| formula | symmetry | case | theory | remark | result | lab value |
|---|---|---|---|---|---|---|
| 2-manganese tetraphosphide | P-1, triclinic | - | MACE-MPA-0+D3(BJ) (machine-learned potential) | without LO-TO splitting | ω_max(Γ) 493 cm⁻¹ | - |
| RhIrCa2N2 | Pmmm, orthorhombic | - | DFT (LDA) | - | ΔEf -0.84 eV atom⁻¹ | - |
| Au2CoSc3 | P4/mmm, tetragonal | - | SevenNet-0 (machine-learned potential) | - | atomic volume 18.2 A^3/atom | - |
| Al4CdAs4S | R3m, rhombohedral | +0.75% (0001) biaxial strain | DFT-PBEsol | without LO-TO splitting | ω_max(Γ) 444 cm⁻¹ | - |
| VMoN | P3m1, trigonal | - | DFT-HSE06 | - | atomic volume 11.2 A^3/atom | - |
| tungsten sulfoselenide (WSeS) | P-3m1, trigonal | (4+4) SL | rVV10 | doubtful | κL along the c axis at 300 K 1.397 W/m·K | - |
| Ru4Nb5Hf3 | I4/mmm, tetragonal | uniaxial strain ε = +2% along [001] | DFT-r2SCAN | - | atomic volume 17.4 A^3/atom | - |
| NbCaB4 | P6/mmm, hexagonal | - | DFT-HSE06 | - | DOS within ~0.4 eV of EF 0.251 states/eV per atom | - |
| AlHg2AgTe4 | I-42m, tetragonal | pressurized to 1.5 GPa | DFT-r2SCAN | without LO-TO splitting | ω_max(Γ) 308 cm⁻¹ | - |
| HgBaCsSb | F-43m, cubic | - | DFT-PBEsol | - | lowest ω_opt(Γ) (< 0 if imaginary) 38.07 cm⁻¹; signed birefringence (nε − nω) 0.000 | - |
| SnCd3Se4 | I-42m, tetragonal | - | HSEsol | doubtful: the cell is unstable against strain in DFT | second-order elastic constant C11 58.15 GPa; second-order elastic constant C12 45.91 GPa; second-order elastic constant C13 45.38 GPa; second-order elastic constant C33 57.40 GPa; second-order elastic constant C44 -14.62 GPa | - |
| Zn3Pt | Pmm2, orthorhombic | - | PET-OMAD-S (machine-learned potential) | - | atomic volume 13.9 A^3/atom | - |
| HfO2 | Pca21 | +1% biaxial strain in the (100) plane | DFT-PBEsol | - | atomic volume 11.2 A^3/atom | unstrained HfO2 (P21/c): volume = 11.53 Å³/atom (diffraction) |
| Sc2LaCu | P4mm | - | PET-OMat-S (machine-learned potential) | - | ΔEf -0.05 eV atom⁻¹ | - |
| ordered GaP0.6Sb0.4 | R3m, rhombohedral | - | r2SCAN+SOC | - | atomic volume 23.5 A^3/atom | - |
| Al5P2AsBi2 | I-4m2, tetragonal | - | AM05+SOC | - | calculated band gap Eg 0.00 eV | - |
| Mg3Y3ZnSi2 | P-62m | - | DFT-PBEsol | - | atomic volume 21.0 A^3/atom | - |
| PdSrBaO2Se | I4/mmm, tetragonal | - | DFT-r2SCAN | - | atomic volume 20.1 A^3/atom | - |
| Nb3HfCN3 | Pm-3m, cubic | - | DFT (LDA) | - | DOS within ~0.2 eV of EF 0.442 states/eV per atom | - |
| Zr2Ta4C3 | P3m1, trigonal | - | rev-vdW-DF2 | - | DOS within ~0.2 eV of EF 0.729 states/eV per atom | - |
| Al3AsSb2 | P3m1, trigonal | - | PET-OMat-S (machine-learned potential) | - | isotropic shear modulus μ (Hill approximation) 30.58 GPa; Young's modulus E in the Hill approximation 76.88 GPa; second-order elastic constant C11 97.66 GPa; second-order elastic constant C12 32.46 GPa; second-order elastic constant C13 26.18 GPa; second-order elastic constant C33 109.9 GPa | - |
| IrMoNbTi | F-43m, cubic | - | DFT (LDA) | - | calculated band gap Eg 0.00 eV | - |
| SnRh3 | I4/mmm, tetragonal | - | DFT-r2SCAN | without LO-TO splitting | ω_max(Γ) 219 cm⁻¹ | - |
| MoRbTeO6 | P312, trigonal | uniaxial strain ε = -1% along [0001] | OFR2 | - | atomic volume 16.5 A^3/atom | - |
| YNbN2 | P63/mmc | +3% biaxial strain in the (0001) plane | PET-OMAD-S (machine-learned potential) | - | strain energy Es 31.39 meV atom⁻¹; mean in-plane stress σ∥ (positive = tensile) 13.43 GPa | - |
| BaCaCdS3 | Cmcm | - | PBEsol+D3(BJ) | doubtful: it includes the strain energy of another functional's geometry | ΔEf -1.74 eV atom⁻¹ | - |
| wolframite-type MgWO4 | P2/c | - | PET-OMAD-S (machine-learned potential) | - | atomic volume 11.0 A^3/atom | volume = 11.00 Å³/atom (diffraction) |
| ZnCuRhY | F-43m, cubic | lattice parameters set to YRhPdZn values | r2SCAN+D3(BJ) | - | DOS within ~0.2 eV of EF 0.552 states/eV per atom; ⟨vF⟩ 5.801 10⁵ m/s | - |
| Ga4VTa3 | Cm, monoclinic | - | SevenNet-0 (machine-learned potential) | - | ΔEf -0.22 eV atom⁻¹ | - |
| RhTiLiSi | F-43m, cubic | - | DFT-r2SCAN | - | lattice thermal conductivity (κxx + κyy + κzz)/3 at 300 K 20.59 W/m·K; isotropic average of the lattice thermal conductivity tensor at 300 K in the absence of isotopic disorder 21.08 W/m·K | - |
| NbTaGa2Ba2O10 | P-1, triclinic | - | DFT-r2SCAN | - | distance from niobium to the furthest atom in its first coordination sphere 2.020 Å | - |
| Mo6Ta2TiZr | Amm2, orthorhombic | -0.5% (001) biaxial strain | PET-OMat-S (machine-learned potential) | - | strain energy Es 0.613 meV atom⁻¹; mean in-plane stress σ∥ (positive = tensile) -1.156 GPa | - |